First-principles data

crystal, space group, case, method, remark, result, experimental value
Cu₂MoTi, No. 99, -, EAM (force field), doubtful: it relaxed to a cell whose proportions differ from the given one's by over 8%, C44 80.83 GPa; Poisson's ratio νH in the Hill approximation 0.304; aggregate compressional wave velocity VP 5.137 km/s; polycrystalline transverse sound velocity 2.726 km/s; θD from the mean sound velocity 371.0 K, -
AlCuO₆Sn₂, No. 146, -, rigid-ion Morse (force field), -, C44 52.53 GPa; Poisson's ratio νH in the Hill approximation 0.318; aggregate compressional wave velocity VP 6.113 km/s; polycrystalline transverse sound velocity 3.159 km/s; θD from the mean sound velocity 483.0 K, -
YMg2, P6/mmm, -, PET-MAD-S 1.6 (machine-learned potential), -, C44 17.13 GPa; Poisson's ratio νH in the Hill approximation 0.230; aggregate compressional wave velocity VP 4.743 km/s; polycrystalline transverse sound velocity 2.810 km/s; θD from the mean sound velocity 310.9 K, -
δ′-niobium mononitride, -, initial structure: NiAs type, PET-OMat-S (machine-learned potential), -, C44 198.2 GPa; energy difference ΔE with respect to the P63/mmc phase 135.0 meV atom⁻¹; Poisson's ratio νH in the Hill approximation 0.252; aggregate compressional wave velocity VP 8.204 km/s; polycrystalline transverse sound velocity 4.726 km/s; θD from the mean sound velocity 699.8 K, "NbN (hexagonal epsilon-NbN, P63/mmc): Poisson's ratio = 0.272 (ceramic, 300 K, ultrasonic interferometry), longitudinal speed of sound = 8.77 km/s (ceramic, 300 K, ultrasonic interferometry), transverse speed of sound = 4.91 km/s (ceramic, 300 K, ultrasonic interferometry), Debye temperature = 738 K (ceramic, 300 K, from elastic constants, ultrasonic interferometry)"
HfMgSi, No. 194, -, PET-MAD-S 1.6 (machine-learned potential), -, C44 88.90 GPa; Poisson's ratio νH in the Hill approximation 0.247; aggregate compressional wave velocity VP 5.079 km/s; polycrystalline transverse sound velocity 2.946 km/s; θD from the mean sound velocity 374.6 K, -
titanium (Ti), No. 225, -, LDA, -, C44 52.86 GPa, -
Zr2CO, R-3m, -, MACE-MPA-0 (machine-learned potential), -, C44 98.48 GPa; Poisson's ratio νH in the Hill approximation 0.303; aggregate compressional wave velocity VP 7.227 km/s; polycrystalline transverse sound velocity 3.839 km/s; θD from the mean sound velocity 547.3 K, -
Co₃Fe₂Pd₃, No. 99, -, PET-OMat-S (machine-learned potential), -, C44 104.4 GPa, -
face-centered cubic platinum, -, -, PBE, -, C44 71.70 GPa; Poisson's ratio νH in the Hill approximation 0.401; aggregate compressional wave velocity VP 3.876 km/s; polycrystalline transverse sound velocity 1.575 km/s; θD from the mean sound velocity 212.3 K, "C44 = 76 GPa (fcc), Poisson's ratio = 0.38 (polycrystal, 295 K), longitudinal speed of sound = 4.08 km/s (polycrystal), transverse speed of sound = 1690 m/s (fcc), Debye temperature = 240 K (low-temperature value)"
Zn5S2SeTe2, I-4m2, -, PET-OMAD-S (machine-learned potential), -, C44 37.67 GPa; Poisson's ratio νH in the Hill approximation 0.301; aggregate compressional wave velocity VP 4.347 km/s; polycrystalline transverse sound velocity 2.320 km/s; θD from the mean sound velocity 270.8 K, -
Al₄As₅Ga₂P, No. 156, -, GFN1-xTB (tight binding), -, C44 24.47 GPa; Poisson's ratio νH in the Hill approximation 0.295; calculated Vickers hardness (empirical relation) 4.624 GPa; aggregate compressional wave velocity VP 5.094 km/s; polycrystalline transverse sound velocity 2.748 km/s; θD from the mean sound velocity 324.5 K, -
GaAl5N6, P-6m2, -, PET-OMat-S (machine-learned potential), -, C44 170.9 GPa; Poisson's ratio νH in the Hill approximation 0.256; aggregate compressional wave velocity VP 9.206 km/s; polycrystalline transverse sound velocity 5.273 km/s; θD from the mean sound velocity 803.9 K, -
Fe₈Mo₃Ti, No. 156, -, EAM (force field), -, C44 73.77 GPa, -
Al₂GaInS₆, No. 146, -, MACE-MPA-0 (machine-learned potential), -, C44 16.29 GPa, -
GaMn₆Sn, No. 187, -, PET-OMat-S (machine-learned potential), not the ground state, C44 51.39 GPa; Poisson's ratio νH in the Hill approximation 0.246; aggregate compressional wave velocity VP 4.220 km/s; polycrystalline transverse sound velocity 2.449 km/s; θD from the mean sound velocity 342.1 K, -
CuSe₈Tl₅, No. 111, -, LDA, doubtful, C44 20.59 GPa; Poisson's ratio νH in the Hill approximation 0.311; aggregate compressional wave velocity VP 2.599 km/s; polycrystalline transverse sound velocity 1.360 km/s; θD from the mean sound velocity 149.9 K, -
CsCl-type thallium(I) iodide, -, -, r2SCAN, -, C44 6.65 GPa; Poisson's ratio νH in the Hill approximation 0.312; aggregate compressional wave velocity VP 2.096 km/s; polycrystalline transverse sound velocity 1.095 km/s; θD from the mean sound velocity 108.3 K, "TlI (Cmcm): Debye temperature = 103 K (polycrystal, calorimetric, specific heat at 1.7-20 K)"
Cd₂Mg₂O₃S, No. 123, -, MACE-MPA-0 (machine-learned potential), -, C44 44.94 GPa, -
InGaSb2, P3m1, -, r2SCAN+D3(BJ), doubtful, C44 21.78 GPa; Poisson's ratio νH in the Hill approximation 0.274; calculated Vickers hardness (empirical relation) 3.948 GPa; aggregate compressional wave velocity VP 3.857 km/s; polycrystalline transverse sound velocity 2.153 km/s; θD from the mean sound velocity 226.0 K, -
Cd₃S₅TeZn₃, No. 156, -, Stillinger-Weber (force field), -, C44 27.39 GPa; Poisson's ratio νH in the Hill approximation 0.322; aggregate compressional wave velocity VP 5.187 km/s; polycrystalline transverse sound velocity 2.660 km/s; θD from the mean sound velocity 310.0 K, -
SSeSi, No. 156, -, PET-MAD-S 1.6+D3(BJ) (machine-learned potential), -, C44 13.77 GPa, -
SnZrO3, R3m, -, SevenNet-l3i5 (machine-learned potential), -, C44 30.88 GPa; Poisson's ratio νH in the Hill approximation 0.337; aggregate compressional wave velocity VP 5.400 km/s; polycrystalline transverse sound velocity 2.679 km/s; θD from the mean sound velocity 360.4 K, -
ordered HgS₀.₂Te₀.₈, No. 160, -, Stillinger-Weber (force field), -, C44 13.97 GPa; Poisson's ratio νH in the Hill approximation 0.350; aggregate compressional wave velocity VP 2.879 km/s; polycrystalline transverse sound velocity 1.384 km/s; θD from the mean sound velocity 146.3 K, -
ordered PbS₀.₅Se₀.₅, No. 123, -, PET-OMAD-S (machine-learned potential), -, C44 11.15 GPa, -